According to PET-OMAD-S (machine-learned potential), TiWO$_{5}$ (Pmn2$_{1}$) (under biaxial strain of +0.5% in the (001) plane) has a strain-induced change in total energy of 0.531 meV per atom and an average of the two in-plane principal stresses (tension taken as positive) of 1.285 GPa.

According to PET-OMat-S (machine-learned potential), NaAgSc$_{2}$S$_{4}$ (C2/m) (under an applied pressure of 1 GPa) has a volume per atom of 19.7 Å^3/atom.

According to DFT-PBEsol, Cd$_{2}$SiMoO$_{7}$ (Cm) (-3% [010] uniaxial strain) has a longest Mo bond length in the first coordination shell of 1.831 Å and a mean ε$_{trans}$ of 0.972 %.

At the optB88-vdW level, La2IrAuSi2 (Imm2) (+1.5% uniaxial strain along [100]) shows a DOS within ~0.2 eV of E$_{F}$ of 0.651 states/eV per atom.

According to DFT-PBE, SnSi$_{3}$ (Pmma) (+3% [010] uniaxial strain) has a lattice parameter a of 3.957 Å, a unit-cell parameter b of 4.206 Å, a c-axis lattice parameter of 11.54 Å, a ρ$_{calc}$ of 3.510 g/cm3, an average distance from each atom to its closest neighbor of 2.441 Å and a minimum first-shell distance around Si of 2.389 Å.

At the DFT-PBE level, HfZrO$_{4}$ (HZO) (P$\bar{4}$m2) shows a theoretical direct band gap of 4.356 eV.

As measured, unstrained GaN (hexagonal, P63mc) has a band gap of 3.4 eV. According to HSE06@PBE, rocksalt gallium(III) nitride (Fm$\bar{3}$m) ((001) plane strained biaxially by -4.5%, remaining dimensions unchanged) has a theoretical direct band gap of 4.462 eV.

Experiment gives InN (P63mc) a Vickers hardness of 11.2 GPa and a Debye temperature of 660 K (wurtzite, calorimetric, calorimetry). Experiment gives InN (P63mc) a C44 of 55 GPa (film, grazing-incidence inelastic x-ray scattering). According to GFN1-xTB (tight binding), wurtzite InN (P63mc) has an elastic modulus C$_{44}$ of 22.90 GPa, a Poisson's ratio (Hill) of 0.335, a Vickers hardness (empirical model) of 4.305 GPa, an isotropic aggregate V$_{P}$ of 4.322 km/s, a polycrystalline shear wave velocity of 2.155 km/s and an elastic Debye temperature θ$_{D}$ of 277.7 K.

According to optB86b-vdW, InNbS$_{4}$ (P$\bar{6}$m2) (+3% [11$\bar{2}$0] uniaxial strain) has a DOS within ~0.2 eV of E$_{F}$ of 1.022 states/eV per atom.

Measurements on unstrained CuTaN2 (R-3m) find a = 3.136, c = 17.438 Å (293 K, diffraction). According to DFT-r2SCAN, delafossite CuTaN2 (R-3m) (+1.6% biaxial strain in the (10-10) plane) has a lattice parameter a of 3.134 Å, a c-axis lattice parameter of 17.71 Å, a ρ$_{calc}$ of 8.900 g/cm3, an average distance from each atom to its closest neighbor of 1.936 Å, a minimum first-shell distance around Ta of 2.099 Å and a longest Ta bond length in the first coordination shell of 2.119 Å.

According to rVV10, Re2S3Te (P3m1) has a ρ$_{calc}$ of 8.182 g/cm3, an average distance from each atom to its closest neighbor of 2.480 Å, a lattice parameter a of 3.313 Å, a c-axis lattice parameter of 12.73 Å and a mean Re-site bond distance (CN = 6) of 2.517 Å.

According to DFT-PBE, PbSnS$_{2}$ (R$\bar{3}$m) has a bulk modulus B of 53 GPa.

According to DFT-PBEsol, TiRh$_{3}$ (Pm$\bar{3}$m) (remark: without LO-TO splitting) has a highest Γ-point phonon frequency of 224 cm⁻¹.

At the RPBE+SOC level, La$_{2}$Sc$_{2}$SnSi (I4mm) shows a theoretical energy band gap of 0.00 eV.

At the PET-MAD-S 1.6 (machine-learned potential) level, CdZnSSe (Pmm2) (under an applied pressure of 1 GPa) shows a volume per atom of 23.5 Å^3/atom.

According to DFT-PBEsol, TaW$_{2}$ (Fmmm) has a lattice parameter a of 3.185 Å, a unit-cell parameter b of 4.533 Å, a c-axis lattice parameter of 13.50 Å, a ρ$_{calc}$ of 18.70 g/cm3 and an average distance from each atom to its closest neighbor of 2.728 Å.

Measurements on unstrained Si3N4 (P63/m) find a density of 3.2 g/cm³ (ceramic, hot-pressed, >95% Si3N4). Measurements on unstrained Si3N4 (β, P63/m) find a = 7.608, c = 2.91 Å. At the DFT-PBE level, beta-silicon nitride (+1% [11$\bar{2}$0] uniaxial strain) shows a c-axis lattice parameter of 2.924 Å, a ρ$_{calc}$ of 3.114 g/cm3, an average distance from each atom to its closest neighbor of 1.748 Å, a minimum first-shell distance around Si of 1.744 Å, a longest Si bond length in the first coordination shell of 1.754 Å and a mean ε$_{trans}$ of -0.271 %.

At the DFT-PBE level, SmRe$_{2}$Fe$_{10}$ (Immm) shows a volume per atom of 13.3 Å^3/atom.

At the r²SCAN+rVV10 level, Y$_{2}$CoAl$_{8}$ (P4/mmm) shows a frequency of the lowest Γ-point optical mode (negative values denote imaginary frequencies) of 115.7 cm⁻¹.

According to DFT-PBEsol, CuAu-ordered Ga2PAs (P-4m2) (on the lattice of Al2PAs) has an elastic modulus C$_{33}$ of 116.0 GPa, an elastic modulus C$_{44}$ of 59.46 GPa, a Poisson's ratio (Hill) of 0.230, an isotropic aggregate V$_{P}$ of 5.358 km/s, a polycrystalline shear wave velocity of 3.174 km/s and an elastic Debye temperature θ$_{D}$ of 375.5 K.

At the PET-OMat-S (machine-learned potential) level, HgZnS$_{2}$ (R3m) (under biaxial strain of +2% in the (0001) plane) (remark: without LO-TO splitting) shows a highest Γ-point phonon frequency of 300 cm⁻¹.

At the DFT-PBE level, Er$_{4}$Co$_{3}$Ga$_{16}$ (P4/mmm) (remark: 4f levels left out) shows a theoretical k-mesh bandgap (can be wider than the actual bandgap, values under 0.1 eV given as 0) of 0.00 eV.

According to DFT-PBEsol, MgCd$_{3}$ZnTe$_{5}$ (Cm) (under biaxial strain of -1% in the (001) plane) has an average electron effective mass of 0.09 m0.

According to DFT-PBEsol, Mo$_{2}$Ti$_{2}$Si$_{3}$Ge (Pm) (under biaxial strain of -1% in the (001) plane) has a lattice parameter a of 5.057 Å, a unit-cell parameter b of 2.922 Å, a c-axis lattice parameter of 7.935 Å, a ρ$_{calc}$ of 6.296 g/cm3, an average distance from each atom to its closest neighbor of 2.568 Å and a minimum first-shell distance around Ge of 2.597 Å.